Computed values

| Compound | Symmetry | System | Method | Remark | Result | expt. |
|---|---|---|---|---|---|---|
| CdInAlO<sub>4</sub>(11-20) slab | R3m, rhombohedral | t<sub>film</sub> = 6.7 Å | PBE | - | computed E<sub>gap</sub> 1.23 eV | - |
| AlInTeSe | - | two-dimensional crystal | PBEsol | doubtful | CBM depth below vacuum 3.84 eV | - |
| HfZr<sub>2</sub>CN<sub>2</sub> | P3m1, trigonal | - | PBEsol | - | DOS near E<sub>F</sub> (about ±0.4 eV) 0.280 states/eV per atom | - |
| Au5CuSn6 | R-3 | - | optB88-vdW | - | DOS near E<sub>F</sub> (about ±0.4 eV) 0.364 states/eV per atom | - |
| WSiC<sub>2</sub> | R3m, rhombohedral | Cr<sub>W</sub>, substitution level 1/7 | PET-OMat-S (machine-learned potential) | - | energy of substitution -0.18 eV | - |
| C | R-3m, rhombohedral | two-dimensional crystal, 2-layer slab | SCAN | - | computed E<sub>gap</sub> 0.00 eV | C (graphene, P6/mmm): band gap = 0.0 eV (monolayer) |
| HfZrGe<sub>2</sub>(100) slab | Pmmn, orthorhombic | t<sub>film</sub> = 6.0 Å | PBE | - | average nearest-neighbor distance 2.743 Å; vertical distance between the film's topmost and bottommost nuclei 4.329 Å; shortest interatomic distance 2.699 Å | - |
| CoNiRu(010) slab | Imm2, orthorhombic | t<sub>film</sub> = 7.1 Å | LDA | - | vacuum work function 5.12 eV | - |
| ScGaAl2O6 | R3 | - | BLYP | doubtful: it includes the strain energy of another functional's geometry | ΔH<sub>f</sub> -2.91 eV atom⁻¹ | - |
| Al<sub>2</sub>MnCu(110) slab | P4/mmm, tetragonal | t<sub>film</sub> = 6.0 Å | PBEsol | - | net magnetization 0.71 μB per atom | - |
| BaSrTi<sub>2</sub>O<sub>6</sub> | P4/mmm, tetragonal | - | MACE-MPA-0 (machine-learned potential) | - | atomic volume 12.7 Å3/atom | - |
| Ni<sub>3</sub>Sn<sub>2</sub>Sb<sub>2</sub>(001) slab | C2/m, monoclinic | t<sub>film</sub> = 15.5 Å | PBE | - | computed E<sub>gap</sub> 0.00 eV | - |
| TiMo<sub>3</sub>N<sub>2</sub>(010) slab | Imm2, orthorhombic | t<sub>film</sub> = 6.3 Å | PBEsol | - | DOS near E<sub>F</sub> (about ±0.2 eV) 0.664 states/eV per atom | - |
| HfTa2C3 | P-3m1 | neutral Ta vacancy, 24-atom cell | PBE | - | DOS near E<sub>F</sub> (about ±0.4 eV) 0.251 states/eV per atom | - |
| NbW<sub>2</sub>Mo(010) slab | Imm2, orthorhombic | t<sub>film</sub> = 9.1 Å | PBEsol | - | DOS near E<sub>F</sub> (about ±0.2 eV) 0.712 states/eV per atom | - |
| B3 MgSe(110) slab | - | t<sub>film</sub> = 8.4 Å | r²SCAN | - | ionisation energy 6.52 eV | - |
| HfSTe | P63mc | sheet, 2 layers | PBE+D3(BJ) | - | cleavage energy E<sub>cl</sub> 0.43 J/m2 | - |
| P<sub>2</sub>Te<sub>3</sub>(010) slab | Pnma, orthorhombic | t<sub>film</sub> = 3.8 Å | PBEsol | - | CBM depth below vacuum 3.85 eV | - |
| TaNbN<sub>2</sub> | P-6m2, hexagonal | Hf<sub>Ta</sub>, substitution level 1/9 | PBE | doubtful: it includes the strain energy of another functional's geometry | energy of substitution -1.18 eV | - |
| Ta<sub>3</sub>SbO<sub>10</sub> | Pm, monoclinic | N<sub>O</sub> (site 1 of 10), 5% N doping | HSE06@PBE | - | computed largest energy gap near the Fermi level 2.188 eV; computed occupied-unoccupied gap 2.188 eV; net magnetic moment of the simulation cell (spin only) 1 μ_B; highest spin magnetic moment among all atomic sites 0.326 μ_B | - |
| VTaC<sub>2</sub>(110) slab | P4/mmm, tetragonal | t<sub>film</sub> = 8.7 Å | PBEsol | - | DOS near E<sub>F</sub> (about ±0.2 eV) 0.527 states/eV per atom | - |
| LiBeAs(100) slab | P4/nmm, tetragonal | t<sub>film</sub> = 5.6 Å | r²SCAN+D3(BJ) | - | ionisation energy 4.43 eV | - |
| WMo | Cmmm | (010) surface, 9.0 Å film | PBE | - | E<sub>surf</sub> 3.07 J/m2 | - |
| galena (PbS) | - | V<sub>Pb</sub><sup>0</sup>, 32 atoms/cell | PBE | - | mean outward relaxation of the nearest neighbours around the defect 0.101 Å; maximum change in position of a host atom 0.101 Å | - |
| Ga<sub>2</sub>O<sub>3</sub> | - | slab model of the (100) surface, ca. 12 Å thick | LDA | - | unit-cell edge length a 3.020 Å; unit-cell parameter b 5.759 Å; average nearest-neighbor distance 1.851 Å; vertical distance between the top and bottom atoms 9.951 Å | - |
| PbO | P4/nmm, tetragonal | two-dimensional crystal, 4-layer slab | HSE06@PBE | - | computed minimum direct band gap 2.943 eV | bulk PbO (P4/nmm): smallest direct gap = 2.84 eV (300 K, optical absorption) |
| AgP<sub>2</sub>BiSe<sub>6</sub> | R-3, rhombohedral | two-dimensional crystal, 4-layer slab | r²SCAN+D3(BJ) | - | CBM depth below vacuum 4.02 eV | - |
| LaPd<sub>2</sub>Ge<sub>2</sub>(100) slab | I4/mmm, tetragonal | t<sub>film</sub> = 8.7 Å | r²SCAN+rVV10 | - | DOS near E<sub>F</sub> (about ±0.2 eV) 0.581 states/eV per atom | - |
| TaWSe4 | C2/m | - | PET-MAD-S 1.6 (machine-learned potential) | doubtful: it includes the strain energy of another functional's geometry | ΔH<sub>f</sub> -0.76 eV atom⁻¹ | - |
| stannite-type Cu2CoSiS4 | - | neutral Si-site vacancy (V_Si), 32-atom supercell, elemental reference states | PBE | not the ground state | formation energy E<sub>f</sub> 2.77 eV | - |
| Mg<sub>2</sub>CdZn<sub>3</sub>O<sub>6</sub> | C2, monoclinic | - | PBE | - | ΔH<sub>f</sub> -1.73 eV atom⁻¹ | - |
| ScInN2 | P4/mmm | - | r²SCAN | - | compression modulus 198 GPa | - |